Simulation summary

formula & space group & case & functional & remark & calculated band gap [eV] & observed \\
\hline
CaPdAl6 & P4/mmm & -2.4% biaxial strain in the (001) plane, other dimensions held & LAK & - & 0.0 & - \\
A15 Nb$_{3}$Ge & - & -1.5% uniaxial deformation along [110] & HSE06 & - & 0.0 & unstrained Nb3Ge (Pm-3n): band gap = 0 eV (a metal, no gap) \\
SrHSBr & P6$_{3}$mc & - & HSE06 & - & 5.2 & - \\
CaAg$_{2}$GeS$_{4}$ & I222 & -0.75% uniaxial deformation along [100] & evGW0@r2SCAN & - & 1.6 & - \\
CuAlSiO4 & Imma & - & HSE06 & - & 2.2 & - \\
La$_{3}$Y$_{2}$LuSe$_{3}$S$_{3}$ & Cm & - & HSE12s & - & 0.0 & - \\
Be$_{2}$CuInTe$_{4}$ & I$\bar{4}$2m & at the lattice parameters of Be$_{2}$CuGaTe$_{4}$ & r2SCAN & - & 1.0 & - \\
Cd$_{2}$HgZnS$_{4}$ & R3m & +2% uniaxial deformation along [1$\bar{1}$00] & PBEsol & - & 0.5 & - \\
Au$_{3}$TaSe$_{4}$ & P$\bar{4}$3m & - & LDA & - & 0.3 & - \\
AlCoF6 & R-3, rhombohedral & - & r2SCAN & doubtful: the run may have ended in a false, metastable or unconverged electronic or spin state & 0.0 & - \\
Ta$_{3}$HfC$_{4}$ & Pmmm & - & WC & - & 0.0 & - \\
Po$_{3}$TeCl$_{4}$ & Cm & - & HSE06+D3(BJ) & - & 1.2 & - \\
Zn$_{5}$SeTe$_{4}$ & I$\bar{4}$ & - & r2SCAN+rVV10 & - & 1.8 & - \\
RbAuS & Cmcm & - & evGW0@PBEsol & - & 3.2 & - \\
Cd$_{2}$In$_{3}$AlO$_{8}$ & R$\bar{3}$m & - & PBE0 & - & 3.4 & - \\
CuAu-ordered Ga$_{2}$AsP & P$\bar{4}$m2 & SL with (m, n) = (1, 1) & MN12-SX & - & 1.9 & Ga2AsP (alloy, F-43m): band gap = 2.0 eV (300 K) \\
Sc$_{2}$GaN$_{3}$ & P3m1 & at the lattice parameters of In$_{2}$GaN$_{3}$ & HSE06 & - & 3.2 & - \\
SrCa$_{3}$Pt$_{6}$Cu$_{2}$ & R3m & - & PBEsol & - & 0.0 & - \\
RuPtO$_{4}$ & Cmmm & biaxially strained by +1.2% in the (001) plane & HSE06 & doubtful: the run may have ended in a false, metastable or unconverged electronic or spin state & 0.0 & - \\
Co$_{2}$Al$_{2}$GaSi & Imma & - & HISS & - & 0.0 & - \\
LiIO$_{3}$ & P6$_{3}$ & pressurized to 10 GPa & r2SCAN & - & 3.7 & LiIO3 (P63) at ambient pressure: band gap = 4.0 eV (room-temperature experimental gap) \\
PbBrI & R$\bar{3}$m & biaxially strained by +2% in the (0001) plane & r2SCAN-L & - & 2.4 & - \\
MgHg$_{4}$STe$_{4}$ & I$\bar{4}$m2 & pressurized to 1.5 GPa & MGGAC & - & 1.0 & - \\
Mg$_{4}$Cl$_{3}$FAt$_{4}$ & I$\bar{4}$2m & - & DD-RSH-CAM & - & 2.9 & - \\
Si & C2/m & pressurized to 1 GPa & ωB97X & - & 5.3 & Si (diamond structure, Fd-3m) at ambient pressure: band gap = 1.1 eV (0 K) \\
GeSi$_{4}$ & I$\bar{4}$m2 & pressurized to 1.5 GPa & GW (G0W0@r2SCAN) & - & 1.1 & Si0.8Ge0.2 (alloy, amorphous): optical gap = 1.62 eV (film, hydrogenated (a-Si1-xGex:H), glow discharge) \\
Pt4NbV3 & I4/mmm & - & optPBE-vdW & - & 0.0 & - \\
Pb$_{3}$Sn$_{2}$HgTe$_{6}$ & C2/m & - & vdW-DF-cx & - & 0.0 & - \\
BaCaCdP$_{2}$ & Cmc2$_{1}$ & - & M11 & - & 6.0 & - \\
SnPt$_{2}$SSe$_{5}$ & P3m1 & - & HSE06 & - & 0.6 & - \\
Nb$_{3}$VW$_{2}$ & P3m1 & - & PBEsol & - & 0.0 & - \\
AlSiCN & P3m1 & - & M06-HF & - & 9.2 & - \\